DFT results

intermetallic Cu<sub>3</sub>Ag<sub>3</sub>Sn<sub>2</sub> (space group No. 99) (-4.5% biaxial strain in the (001) plane) was studied in DFT (r2SCAN) (remark: doubtful), where its energy relative to the unstrained cell equals 12.80 meV/atom.
Within optB88-vdW, intermetallic Fe<sub>5</sub>Pt<sub>3</sub>Ni<sub>4</sub> (space group No. 6) is found to have a net moment of 1.42 μB/atom.
Within DFT (PBEsol), CsTiICl<sub>2</sub> (space group No. 123) (-0.75% uniaxial strain along [100]) is found to have a calculated band gap of 0.00 eV.
Cu<sub>2</sub>InScO<sub>4</sub> (copper indium scandium oxide) (space group No. 164) was studied in DFT (r2SCAN), where its volume equals 13.2 Å³/atom.
Within DFT (PBE), LaAlO<sub>3</sub> (lanthanum aluminum oxide) (space group No. 140) is found to have an energy relative to the Pm-3m structure of -6.43 meV/atom.
ceria (CeO2) (space group Fm-3m) (-2% uniaxial strain along [110]) was studied in PBE+D3(BJ) (remark: without LO-TO splitting), where its top optical phonon equals 425 cm-1. When unstrained CeO2 (cubic fluorite, Fm-3m) is measured, the highest zone-centre phonon is 462 cm⁻¹ (powder, Raman spectroscopy).
Within DFT (PBEsol), CsRbPt<sub>3</sub>S<sub>4</sub> (cesium rubidium platinum sulfide) (space group No. 65) is found to have a hole mass (harmonic mean over directions) of 1.148 m_e and an energy relative to the Fmm2 order of 0.034 meV/atom.
LaZn3Si2 (space group P6/mmm) (started as P6/mmm) was studied in DFT (PBE), where its energy of formation equals -0.18 eV/atom.
Within rigid-ion Morse (force field), ZrGeSi<sub>2</sub>O<sub>8</sub> (space group No. 12) is found to have a shear modulus (Hill average) of 134.1 GPa, a Young's modulus (Hill average) of 349.0 GPa, a Poisson's ratio (Hill average) of 0.301, a longitudinal speed of sound in a polycrystal of 9.709 km/s, a transverse speed of sound in a polycrystal of 5.182 km/s and an elastic Debye temperature of 809.8 K.
Within rev-vdW-DF2, GeBi<sub>3</sub>SbTe<sub>7</sub> (space group No. 156) (-1.5% biaxial strain in the (0001) plane) is found to have an energy relative to the unstrained cell of 3.411 meV/atom and a mean in-plane stress, positive in tension of -1.038 GPa.
B<sub>12</sub>PbSi (space group No. 123) was studied in PET-MAD-S 1.6 (machine-learned potential), where its elastic constant C11 equals 370.1 GPa, its elastic constant C12 equals 46.46 GPa, its elastic constant C13 equals 43.75 GPa, its elastic constant C33 equals 366.0 GPa and its elastic constant C44 equals -19.49 GPa.
Within DFT (PBEsol), NaYOS (space group No. 25) is found to have an elastic Debye temperature of 186.2 K.
Within DFT (PBEsol), monoclinic K<sub>2</sub>SnBr<sub>6</sub> (-1.5% biaxial strain in the (001) plane, other dimensions held) is found to have an energy relative to the unstrained cell of 1.274 meV/atom and a mean in-plane stress, positive in tension of -0.382 GPa.
PdNiGe (palladium nickel germanide) (space group No. 194) was studied in DFT (PBE) (remark: doubtful: it includes the strain energy of another functional's geometry), where its energy of formation equals -0.20 eV/atom.
Within MACE-MPA-0 (machine-learned potential), PbSrHfNbO<sub>6</sub> (space group No. 216) (-0.5% biaxial strain in the (001) plane) is found to have an energy relative to the unstrained cell of 0.723 meV/atom and a mean in-plane stress, positive in tension of -1.649 GPa.
L10 PdZn (space group No. 123) was studied in DFT (PBEsol), where its elastic constant C13 equals 149.6 GPa, its elastic constant C33 equals 192.9 GPa, its elastic constant C44 equals 91.00 GPa, its Poisson's ratio (Hill average) equals 0.338, its longitudinal speed of sound in a polycrystal equals 4.893 km/s and its transverse speed of sound in a polycrystal equals 2.418 km/s.
Within PET-OMat-S+D3(BJ) (machine-learned potential), In<sub>2</sub>SeS (space group No. 164) (P3m1 order with 0% unlike pairs) is found to have a volume of 27.9 Å³/atom.
Within DFT (LDA), GaSb (gallium antimonide) is found to have a volume of 27.8 Å³/atom.
TlAlSb<sub>2</sub> (thallium aluminum antimonide) (space group No. 115) was studied in DFT (PBEsol) (remark: without LO-TO splitting), where its top optical phonon equals 289 cm-1.
In<sub>8</sub>N<sub>7</sub>As (space group No. 8) was studied in PET-MAD-S 1.6 (machine-learned potential) (remark: without LO-TO splitting), where its top optical phonon equals 578 cm-1.
Within rSCAN, Zn<sub>2</sub>BiBr (zinc bismuth bromide) (space group No. 166) (remark: doubtful: it includes the strain energy of another functional's geometry) is found to have an energy of formation of -0.11 eV/atom.
Na<sub>3</sub>LiS<sub>4</sub> (sodium lithium sulfide) (space group No. 187) (-3% uniaxial strain along [0001]) was studied in DFT (PBEsol) (remark: without LO-TO splitting), where its top optical phonon equals 471 cm-1.
In<sub>3</sub>AsSb<sub>2</sub> (space group No. 44) was studied in DFT (PBEsol), where its longest distance from In to its first shell of neighbours equals 2.824 Å.
ZrMo<sub>3</sub>N<sub>4</sub> (zirconium molybdenum nitride) (space group No. 65) was studied in revPBE (remark: doubtful: it includes the strain energy of another functional's geometry), where its energy of formation equals -0.53 eV/atom.